First-principles data

At the HSE06 level, Fr2PtTe2 in No. 71 shows a computed band gap of 1.60 eV.
According to HSE06, wolframite-type scandium tantalate has a computed band gap of 5.81 eV.
At the HSE06 level, AgIn5Se8 in No. 111 shows a computed band gap of 1.17 eV. In the lab, AgIn5Se8 (P-42m) shows a band gap of 1.1 eV (polycrystal, UV-vis absorption edge).
At the HSE06 level, NaYF4 (sodium yttrium fluoride) in No. 141 shows a computed band gap of 9.23 eV.